trigonal Cd2ZnO3 in P-3m1 by MACE-MPA-0 (machine-learned potential) -> V/N 12.4 Å³ per atom
tetragonal UAu2Si2 in P4/nmm by HSE (remark: not the ground state) -> DOS near EF (about ±0.2 eV) 0.346 states/eV per atom, spin polarization P close to the Fermi level 37.93 %, highest spin magnetic moment among all atomic sites 2.265 μ_B [experiment: UAu2Si2 (I4/mmm): ordered moment = 0.9 μB (for U, give or take 0.1, in an up-up-down pattern of equal moments, at 2 K, by neutron diffraction and magnetisation, on a single crystal)]
tetragonal ScTaP2 in P4/mmm by OFR2 -> V/N 16.8 Å³ per atom
Pt2Mo-type VNi2 in Immm, (001) biaxial strain, ε = +2.4% by r²SCAN -> V/N 11.5 Å³ per atom [experiment: unstrained VNi2 (Immm): volume = 11.57 Å³/atom (diffraction)]
beta-silicon nitride, -2.4% strain applied along the [0001] axis by GGA-PBEsol (remark: doubtful) -> hole effective mass mh* harmonically averaged over directions 1.178 mₑ
monoclinic Zn2MnWO6 in P2_1/c by PBEsol+U -> highest spin magnetic moment among all atomic sites 4.504 μ_B
rhombohedral Mg2YWO6 in R3 by r²SCAN -> DOS near EF (about ±0.2 eV) 0.679 states/eV per atom
orthorhombic Au2In3Sb2 in Fmm2, at p = 2 GPa by GGA-PBEsol -> DOS near EF (about ±0.2 eV) 0.418 states/eV per atom
cubic Ta3TiMn8W4 in Pm-3m by HSE (remark: doubtful: it includes the strain energy of another functional's geometry) -> E_f 0.60 eV/atom
tetragonal V2NbIr3 in P4/mmm by vdW-DF-C09 -> calculated energy band gap 0.00 eV
tetragonal Sb2S2Se in I4_1md by HSE -> calculated energy band gap 2.30 eV [experiment: Sb2S2Se (alloy, Pnma): band gap = 1.42 eV (film, optical transmission)]
monoclinic Ta3Zr2Fe2 in C2/m, (001) biaxial strain, ε = +2.4% by PET-OMAD-S (machine-learned potential) -> V/N 17.3 Å³ per atom
stannite-type Ag2ZnGeS4 by GGA-PBEsol (remark: without LO-TO splitting) -> maximum zone-center phonon frequency (no LO-TO splitting) 371 cm^-1
rhombohedral Ca2Rh3Zn in R-3m, -1% strain applied along the [0001] axis by r²SCAN -> lattice constant a 5.453 Å, c-axis lattice parameter 12.32 Å, crystallographic density Dx 7.136 g cm⁻³, mean nearest-neighbour distance 2.725 Å, min. Zn–1NN distance 2.587 Å, d_max from Zn to its first coordination shell 2.587 Å
pyrite-type GeN2 in Pa-3 by evGW@r2SCAN -> calculated energy band gap 4.41 eV
tetragonal Ca2PdH4 in I4/mmm by PET-MAD-S 1.6 (machine-learned potential) -> V/N 12.4 Å³ per atom